Calculated properties

Crystal; Space group; Case; Method; Volume [Å³ per atom]; measured
TaNbAsP; Pc; -; SevenNet-l3i5 (machine-learned potential); 16.9; -
InAlBP3; Cm; under uniaxial strain of +2.4% in the [010] direction; PBEsol+D3; 18.7; -
NaCuHgSnSe4; I-4; -; SevenNet-0 (machine-learned potential); 28.5; -
In3AsSb2; Pmm2; -; PET-OMat-S+D3(BJ) (machine-learned potential); 32.8; -
LaNiN2; P4/mmm; -; DFT-r2SCAN; 13.1; -
Rb2NaCaF6; Fm-3m; under an applied pressure of 9 GPa; PET-OMAD-S (machine-learned potential); 14.7; -
HgMg4SSe4; R3m; -; SOGGA; 25.8; -
TiNbMoPt; F-43m; -; SevenNet-l3i5 (machine-learned potential); 16.1; -
In3AlP2Sb2; Pmm2; -; SOGGA; 28.0; -
Ba2GaAl7; P-4m2; -; SevenNet-0 (machine-learned potential); 23.9; -
TiNbNi2Zn2; P-3m1; under uniaxial strain of +1% in the [1-100] direction; DFT-r2SCAN; 13.4; -
Mg2Zn2S3Te; Amm2; at 4 GPa; PET-OMat-S (machine-learned potential); 22.5; -
hcp gold; P6_3/mmc; -; DFT-PBEsol; 17.0; volume 17.77 Å³/atom (diffraction)
B6N5P; Pmm2; -; DFT-PBEsol; 6.7; -
Mo2PtRh; P4/mmm; -; DFT-r2SCAN; 14.8; -
C54 TiSi2; Fddd; -0.8% biaxial strain in the (100) plane; DFT-PBEsol; 13.6; unstrained TiSi2 (Fddd): volume 14.14 Å³/atom (diffraction)